DFT results

Within DFT-PBE, a (11-20)-oriented film of CaSi$_2$ (approximately 10 Å thick, with La on the outermost Ca sites) is found to have a workfunction of 3.7 eV. Within DFT-PBE, a (001)-oriented film of ScAg$_2$ (approximately 14 Å thick, with Cu on the outermost Ag sites) is found to have a workfunction of 4.6 eV. Within rev-vdW-DF2, an atomically thin sheet of BiSbTa$_2$Se$_8$ is found to have a workfunction of 5.7 eV. A (110)-oriented film of InP (approximately 8 Å thick, with Ga on the outermost In sites) was studied in AM05, where its workfunction equals 5.1 eV. Aluminum incorporated on the germanium sublattice ($\mathrm{Al_{Ge}}$) (site 3 of 3) in a sheet of GeAs (dopant: Al, 5.56%) was studied in rev-vdW-DF2, where its workfunction equals 5.3 eV. Within PBEsol+D3(BJ)-ATM, an atomically thin sheet of WSSe [R3m, rhombohedral] (N = 5 layers) (remark: doubtful) is found to have a workfunction of 3.3 eV. The (0 1 0) surface plane of SrHfRu$_4$Si$_4$ [C2/m, monoclinic] (thickness t = 4.1 Å) was studied in DFT-PBEsol, where its workfunction equals 4.2 eV. The (11-20) surface plane of W$_6$Mo [R-3, rhombohedral] (thickness t = 17.9 Å) was studied in DFT-PBE, where its workfunction equals 4.4 eV. The (100) surface of NiSi [Pmmn] (9.0 Å film) was studied in PW91, where its workfunction equals 4.8 eV. In experiments on NiSi (Pnma), the work function is 4.82 eV. Within DFT-PBEsol, the (1 1 0) surface plane of FeCoB [Fmmm, orthorhombic] (thickness t = 5.3 Å) is found to have a workfunction of 4.5 eV. Within DFT-PBEsol, the (11-20) surface plane of ThPd$_2$H$_2$ [P6/mmm, hexagonal] (thickness t = 9.2 Å) is found to have a workfunction of 4.0 eV. The (11-20) surface plane of AgCrS$_2$ [R3m, rhombohedral] (thickness t = 3.5 Å) was studied in DFT-PBE, where its workfunction equals 4.9 eV. The (1 0 0) surface plane of SrCaGe [Pnma, orthorhombic] (thickness t = 8.2 Å) was studied in DFT-PBE, where its workfunction equals 2.3 eV. The (1 1 0) surface plane of tetragonal CrB (thickness t = 4.1 Å) was studied in r2SCAN+rVV10 (remark: doubtful), where its workfunction equals 5.1 eV. Experiment gives CrB (Cmcm) a work function of 3.02 eV (extrapolated to 0 K from linear high-temperature dependence). An atomically thin sheet of BiSbSTe$_2$ [R3m, rhombohedral] (N = 3 layers) was studied in PBE+D4 (remark: doubtful), where its workfunction equals 5.8 eV. The (1 1 0) surface plane of NbCo$_2$Al [P4/mmm, tetragonal] (thickness t = 7.8 Å) was studied in DFT-PBEsol, where its workfunction equals 4.5 eV. Within revPBE, the (1 1 1) surface plane of fcc Co (thickness t = 10.2 Å) is found to have a workfunction of 4.9 eV. Measurements on Co (fcc, Fm-3m) find a work function of 5 eV. Within optB88-vdW, a (10-10)-oriented film of SnCu (approximately 7 Å thick, with Bi on the outermost Sn sites) is found to have a workfunction of 4.6 eV. Within DFT-PBE, an atomically thin sheet of ordered Sn$_{0.5}$Si$_{0.5}$S$_{0.5}$Te$_{0.75}$Se$_{0.75}$ (remark: doubtful) is found to have a workfunction of 5.1 eV. The (1 0 0) surface plane of La$_3$Pb$_7$ [Cmmm, orthorhombic] (thickness t = 4.8 Å) was studied in DFT-PBEsol, where its workfunction equals 3.5 eV. The (1 1 0) surface plane of Nb (thickness t = 9.4 Å) was studied in DFT-PBEsol, where its workfunction equals 4.6 eV. In the lab, it shows a work function of 4.63 eV ((110) face). Within DFT-r2SCAN, the (0 1 0) surface plane of ordered Zr$_{0.5}$Ti$_{0.5}$Si [Pmc2$_1$, orthorhombic] (thickness t = 15.4 Å) is found to have a workfunction of 3.8 eV. Within DFT-r2SCAN, the (1 1 0) surface plane of TiTaGe$_2$Si$_2$ [F222, orthorhombic] (thickness t = 8.5 Å) is found to have a workfunction of 4.2 eV. Within DFT-PBEsol, the (1 0 0) surface plane of CoNi$_6$ [C2/m, monoclinic] (thickness t = 5.0 Å) is found to have a workfunction of 4.8 eV. Within DFT-PBEsol, the (10-10) surface plane of NiPt [R-3m, rhombohedral] (thickness t = 4.6 Å) is found to have a workfunction of 5.4 eV. An atomically thin sheet of ZrSeTe [P3m1, trigonal] (N = 3 layers) was studied in PBE+D3(BJ) (remark: doubtful), where its workfunction equals 4.9 eV. Within DFT-PBE, the (0 1 0) surface plane of MnP-type NiGe (thickness t = 8.7 Å) is found to have a workfunction of 4.6 eV. The (0 0 1) surface plane of W$_3$Mo$_4$ [C2/m, monoclinic] (thickness t = 15.7 Å) was studied in DFT-PBE, where its workfunction equals 3.8 eV. The (10-10) surface plane of WN [P6$_3$mc, hexagonal] (thickness t = 7.5 Å) was studied in DFT-PBEsol, where its workfunction equals 4.4 eV. Measurements on WN (phase not stated) find a work function of 5 eV (capacitor top electrode material). Within DFT-PBE, the (1 1 1) surface plane of Mo (thickness t = 4.5 Å) (remark: doubtful) is found to have a workfunction of 3.9 eV. Experiment gives it a work function of 4.3 eV (single crystal, (111) face, thermionic emission). Within DFT-PBEsol, the (11-20) surface plane of ordered SnS$_{0.5}$Se$_{0.5}$ [R-3m, rhombohedral] (thickness t = 6.2 Å) is found to have a workfunction of 4.2 eV. Within DFT-PBEsol, the (11-20) surface plane of Ni$_3$N [P6$_3$22, hexagonal] (thickness t = 6.9 Å) is found to have a workfunction of 4.3 eV.